Simulation summary

CF-type CaAl₂O₄, (001) in-plane biaxial strain of +1.5% by HSE06 → calculated smallest valence-to-conduction band gap at the same k-point 6.872 eV
Ca2SnSe4 in Cmmm by PBEsol → calculated smallest valence-to-conduction band gap at the same k-point 0.342 eV
BaLi₄Sb₂ in R3̄m by HSEsol → calculated smallest valence-to-conduction band gap at the same k-point 1.617 eV
C₃BrN in P2₁/m, 2 GPa by DD-r2SCANH → calculated smallest valence-to-conduction band gap at the same k-point 5.628 eV
ZnSnBr6 in R-3 by r2SCAN → calculated smallest valence-to-conduction band gap at the same k-point 1.261 eV
C4H20B4Cl2N2O6 in P-1, +2.4% uniaxial strain along [010] by mBJ → calculated smallest valence-to-conduction band gap at the same k-point 6.177 eV
TiSHBr in R3m by r2SCAN+D3(BJ) → calculated smallest valence-to-conduction band gap at the same k-point 1.519 eV
InAlS₃ in P6₃/mmc, (101̄0) in-plane biaxial strain of +2% by HSE06@PBE → calculated smallest valence-to-conduction band gap at the same k-point 2.051 eV
Cd₂MgSSe₂ in P3̄m1 by PBEsol → calculated smallest valence-to-conduction band gap at the same k-point 1.017 eV
antiferrodistortive SrTiO₃, (110) in-plane biaxial strain of +1.5% by AK13 → calculated smallest valence-to-conduction band gap at the same k-point 2.288 eV; vs measured: unstrained SrTiO3 (perovskite, I4/mcm): band gap 3.26 eV (single crystal, 3 K, optical absorption)
InS in Pnnm by HSE06 → calculated smallest valence-to-conduction band gap at the same k-point 2.548 eV; vs measured: smallest direct gap 2.58 eV (orthorhombic, single crystal, 10 K, optical absorption)
C₄H₄I₂ZnN₂ in C2/c, lattice fixed to that of C₄H₄I₂HgN₂ by LDA → calculated smallest valence-to-conduction band gap at the same k-point 1.585 eV